Computed values

compound, space group, system, method, remark, result, expt.
1T-ZrS₂, -, -, r²SCAN, -, calculated direct gap Eg^dir 2.00 eV, -
HgInGa₃As₄S, No. 160, -, HSE, -, calculated direct gap Eg^dir 0.55 eV, -
CuPN2, I-42d, -, HSE, -, calculated direct gap Eg^dir 3.64 eV, -
lanthanum hafnium oxide (La₂HfO₅), No. 62, -, HSE, -, calculated direct gap Eg^dir 5.32 eV; calculated band gap with SOC 5.31 eV; calculated density 7.19 g/cm³; E_compound − E_competing phases 27 meV/atom, -
Ba3CeS7, Imm2, -, HSE, -, calculated direct gap Eg^dir 2.12 eV, -
Mg6SeS5, C2/m, -, HSE, -, calculated direct gap Eg^dir 3.63 eV; calculated band gap with SOC 3.48 eV; calculated density 2.96 g/cm³; E_compound − E_competing phases 10 meV/atom, -
lithium cadmium titanium oxide (Li₂CdTiO₄), No. 31, -, HSE, -, calculated direct gap Eg^dir 5.11 eV; calculated band gap with SOC 4.77 eV; calculated density 4.09 g/cm³; E_compound − E_competing phases 15 meV/atom, -
CdAl₄Sb₄S, No. 8, -, HSE, -, calculated direct gap Eg^dir 1.84 eV; calculated band gap with SOC 1.70 eV; calculated density 4.32 g/cm³; E_compound − E_competing phases 12 meV/atom, -
alpha-Sm2S3, Pnma, -, HSE, 4f levels left out, calculated direct gap Eg^dir 1.51 eV; calculated band gap with SOC 1.44 eV, band gap = 1.71 eV (orthorhombic)
Y₃AsO₇, No. 63, ISPIN = 1, r²SCAN, -, calculated direct gap Eg^dir 3.74 eV, -
Al₃BP₄, No. 215, -, HSE, -, calculated direct gap Eg^dir 1.97 eV, -
orthorhombic Ca₂Si, -, -, HSE, -, calculated direct gap Eg^dir 0.55 eV, band gap = 0.9 eV (298 K)
barium bismuth oxide (Ba₄Bi₂O), No. 107, -, HSE, -, calculated direct gap Eg^dir 1.07 eV, -
Cd2Ge7O16, P-4b2, -, HSE, -, calculated direct gap Eg^dir 4.36 eV; calculated density 5.52 g/cm³; E_compound − E_competing phases -2 meV/atom, density = 5.6 g/cm³
scandium molybdenum oxide (Sc₂MoO₆), No. 150, -, r2SCANh, -, calculated direct gap Eg^dir 3.65 eV; calculated band gap with SOC 3.51 eV; calculated density 4.50 g/cm³; E_compound − E_competing phases 39 meV/atom, -
SiSe₂, No. 43, -, HSE06+D3, -, calculated direct gap Eg^dir 3.28 eV; calculated band gap with SOC 3.14 eV; calculated density 3.93 g/cm³; E_compound − E_competing phases 23 meV/atom, "SiSe2 (phase not stated): band gap = 2.4 eV, density = 3.665 g/cm³"
cadmium zinc selenide (Cd₄ZnSe₅), No. 82, -, HSE, -, calculated direct gap Eg^dir 1.66 eV; calculated band gap with SOC 1.52 eV, -
Gd2SiO5, C2/c, -, HSE, -, calculated direct gap Eg^dir 6.30 eV, Gd2SiO5 (P21/c): band gap = 5.95 eV
titanite-type CaGe₂O₅, No. 15, -, r2SCANh, -, calculated direct gap Eg^dir 4.52 eV; calculated band gap with SOC 4.50 eV; calculated density 4.87 g/cm³; E_compound − E_competing phases -10 meV/atom, CaGe2O5 (phase not stated): density = 4.86 g/cm³
calcium vanadium oxide (CaV₂O₆), No. 12, -, HSE, -, calculated direct gap Eg^dir 4.24 eV, -
sodium arsenide (NaAs), No. 14, -, r²SCAN, -, calculated direct gap Eg^dir 0.94 eV, -
strontium hafnium oxide (Sr₆HfO₈), No. 225, -, HSE, -, calculated direct gap Eg^dir 5.14 eV; calculated band gap with SOC 5.10 eV; calculated density 5.33 g/cm³; E_compound − E_competing phases 11 meV/atom, -
Sb2TeI, R-3m, -, HSE, -, calculated direct gap Eg^dir 0.50 eV, -
mercury zinc selenide (Hg₄ZnSe₅), No. 160, -, HSE, -, calculated direct gap Eg^dir 0.10 eV, -